DFT results

When a Cl-site vacancy in C₁₇H₁₇ClN₂O₃ in #2 is calculated with r2SCAN+rVV10 with HSE06 band edges (remark: Its formation energy is below zero at every Fermi level, so either the crystal takes up this defect in bulk, or a competing phase that would limit it isn't listed), the E_ZPL (hole capture, initial charge -1) is 2.35 eV, the dFC (hole capture, initial charge state -1) is 0.38 eV, the average phonon energy for hole capture in charge state -1 is 138 meV, the classical hole capture barrier (q = -1) is 2.52 eV, the photoluminescence peak energy for radiative recombination of a valence-band hole with the defect in charge state -1 is 1.96 eV and the full width at half maximum of the emission band at 300 K for hole capture at charge -1 is 0.54 eV.
When a random alloy of V0.25Pd0.75F3 in C2/c is calculated with r2SCAN+U, the average volume per atom is 12.9 A^3/atom.
We ran r2SCAN with HSE06 band edges on Al at the B position in w-BN in #186 (under the most favorable growth conditions for the defect) and found that its defect formation energy at the valence band maximum (q = 0) is 2.87 eV.
We ran DFT-r2SCAN on the (001) surface of Nb2RuB2 in P4/mnc (ending in 4 Nb over Ru and, on the other side, ending in Ru over 4 B) and found that its surface energy γ̄ (mean of top and bottom surfaces) is 3.61 J m-2 and its mean direction-averaged surface stress (tensile positive) is 2.1 N/m.
When Zn on Se's site in Zn3BeSe4 in I-42m is calculated with r2SCAN with HSE06 band edges, the ε(+2/+1) − Ev is 1.32 eV, the Ec − ε(+2/+1) is 1.66 eV, the ε(+1/0) − Ev is 1.57 eV, the Ec − ε(+1/0) is 1.40 eV, the ε(0/-1) − Ev is 2.18 eV and the Ec − ε(0/-1) is 0.80 eV.
We ran r2SCAN with HSE06 band edges on Fe at the Al position in silver cadmium aluminum sulfide (AgCd₂AlS₄) in #121 (under the most favorable growth conditions for the defect) and found that its defect formation energy at the valence band maximum (q = +1) is 0.50 eV, its defect formation energy at the valence band maximum (q = 0) is 0.38 eV and its defect formation energy at the valence band maximum (q = -1) is 2.35 eV.
When the (101) surface of zirconium tantalum antimonide (ZrTaSb) in #139 (outermost layer Sb, subsurface Ta) is calculated with DFT-r2SCAN, the work function φ is 4.54 eV.
When the (001) surface of As₄Cd₂Ge in #62 (outermost layer 2 As, subsurface 2 Cd, from the bulk band edges) is calculated with DFT-r2SCAN, the electron affinity (EA) is 4.26 eV.
When the (112̄0) surface of SrCo₂Al₉ intermetallic in #191 (outermost layer a half-occupied layer of Al, subsurface 2 Al and SrCo₂Al₃) is calculated with DFT-r2SCAN, the outward relaxation of surface Al atoms relative to the slab center is -0.18 angstrom.
When the (201) surface of Nb2CrB2 in P4/mbm (ending in B over Nb) is calculated with DFT-r2SCAN, the outward relaxation of surface B atoms relative to the slab center is -0.11 angstrom.
When the (101) surface of Li2Sr3 in P42/mnm (ending in Li over Sr) is calculated with DFT-r2SCAN, the specific surface energy is 0.40 J m-2.
When ScS in P63/mmc is calculated with DFT-r2SCAN, the average volume per atom is 17.8 A^3/atom. In the lab, ScS (Fm-3m) shows a volume of 17.23 Å³/atom (diffraction).
We ran DFT-HSE06 on C₆H₄Ag₂N₄ in #14 and found that its computed Eg (1L) is 4.38 eV.
When O at the As position complexed with O at the As position in gallium arsenide (GaAs) is calculated with DFT-HSE06 (remark: shallow levels aren't counted), the q_max (most positive stable charge) is 2 e.
When Al at the Zn position in ordered Mg₀.₅Zn₀.₅S in #26 is calculated with r2SCAN with HSE06 band edges, the ε(+1/0) − Ev is 3.82 eV and the Ec − ε(+1/0) is 0.06 eV.
When Cr at the Bi position in thallium bismuth sulfide (TlBiS₂) in #166 (under the most favorable growth conditions for the defect) is calculated with r2SCAN+rVV10 with HSE06 band edges, the defect formation energy at the valence band maximum (q = +2) is 1.48 eV, the defect formation energy at the valence band maximum (q = +1) is 1.05 eV, the defect formation energy at the valence band maximum (q = 0) is 0.66 eV and the defect formation energy at the valence band maximum (q = -1) is 1.69 eV.